triclinic Sr<sub>2</sub>Sb<sub>2</sub>O<sub>4</sub>BrCl (P-1, no. 2), m/n superlattice, m = 2, n = 2 | HSE06 hybrid DFT | volume 22.2 Å³/atom
monoclinic In<sub>4</sub>SbAs<sub>2</sub>P (Cm, no. 8), m/n superlattice, m = 1, n = 1 | r2SCAN meta-GGA | volume 29.4 Å³/atom
orthorhombic vanadium molybdenum boride VMoB<sub>3</sub> (Amm2, no. 38), m/n superlattice, m = 1, n = 1 | HSE06 hybrid DFT | volume 8.7 Å³/atom
CrMnO4 (Cmcm) | r2SCAN meta-GGA (remark: not the ground state) | volume 12.2 Å³/atom; vs expt.: volume = 12.84 Å³/atom (298 K, diffraction)
tetragonal La<sub>2</sub>Ni<sub>2</sub>SnSiN<sub>2</sub> (P4mm, no. 99), m/n superlattice, m = 1, n = 1 | SevenNet-0 (machine-learned potential) | volume 16.9 Å³/atom
NaCl-type KBr | DFT-LDA | volume 32.8 Å³/atom; vs expt.: volume = 35.94 Å³/atom (diffraction)
rhombohedral barium strontium lead bromide BaSrPb<sub>2</sub>Br<sub>2</sub> (R3m, no. 160), m/n superlattice, m = 1, n = 1 | SevenNet-l3i5 (machine-learned potential) | volume 37.5 Å³/atom
LaTa2Sn2 (I4/mmm) | DFT (PBEsol) | volume 23.3 Å³/atom
Cr8InGa (P4/n), 2 + 2 superlattice | PET-OMat-S (machine-learned potential) | volume 12.7 Å³/atom
tetragonal V-Pt compound VPt<sub>4</sub> (I4/m, no. 87) | r2SCAN meta-GGA | volume 14.8 Å³/atom
monoclinic cobalt vanadium sulfide CoVS<sub>3</sub> (P2<sub>1</sub>/m, no. 11) | optPBE-vdW | volume 15.4 Å³/atom
defect chalcopyrite HgGa<sub>2</sub>S<sub>4</sub> | DFT (PBEsol) | volume 22.2 Å³/atom; vs expt.: volume = 22.21 Å³/atom (diffraction)
delafossite AgAlO<sub>2</sub> (R-3m, no. 166) | DFT (PBEsol) | volume 11.0 Å³/atom; vs expt.: AgAlO2 (P63/mmc): volume = 11.09 Å³/atom (diffraction)
monoclinic Fe-Co-Pd-Pt compound Fe<sub>3</sub>CoPdPt (P2/m, no. 10), m/n superlattice, m = 2, n = 2 | DFT (PBEsol) | volume 12.5 Å³/atom
tetragonal zinc selenide ZnSe (P4<sub>2</sub>/mnm, no. 136) | DFT (PBEsol) | volume 23.6 Å³/atom; vs expt.: ZnSe (F-43m): volume = 22.55 Å³/atom (diffraction)
tetragonal La<sub>2</sub>FeIrPd<sub>2</sub>Sb<sub>4</sub> (P4mm, no. 99), m/n superlattice, m = 1, n = 1 | r2SCAN meta-GGA | volume 21.8 Å³/atom
monoclinic Mg<sub>2</sub>Zn<sub>4</sub>S<sub>4</sub>TeSe (Cm, no. 8) | MACE-MPA-0 (machine-learned potential) | volume 23.3 Å³/atom
Y2RuZnC (P4/mmm) | MACE-MPA-0 (machine-learned potential) | volume 19.4 Å³/atom
orthorhombic Fe-Pt compound Fe<sub>3</sub>Pt (Pmmn, no. 59) | PET-OMat-S (machine-learned potential) | volume 11.6 Å³/atom; vs expt.: Fe3Pt (Pm-3m): volume = 14.49 Å³/atom (diffraction)
AgGa3AsPSe2 (Pmm2), 1 + 1 superlattice | r2SCAN meta-GGA | volume 23.1 Å³/atom
cubic Li-Pd-In compound LiPd<sub>4</sub>In (F-43m, no. 216) | r2SCAN meta-GGA | volume 16.9 Å³/atom
hexagonal barium copper silver antimonide Ba<sub>2</sub>CuAgSb<sub>2</sub> (P-6m2, no. 187), m/n superlattice, m = 1, n = 1 | SOGGA | volume 28.9 Å³/atom
TaVSi4 (P4/mmm), 1 + 1 superlattice | MACE-MPA-0 (machine-learned potential) | volume 13.6 Å³/atom
rhombohedral cesium lutetium scandium telluride Cs<sub>2</sub>LuScTe<sub>4</sub> (R-3m, no. 166), m/n superlattice, m = 2, n = 2 | DFT (PBEsol) | volume 35.5 Å³/atom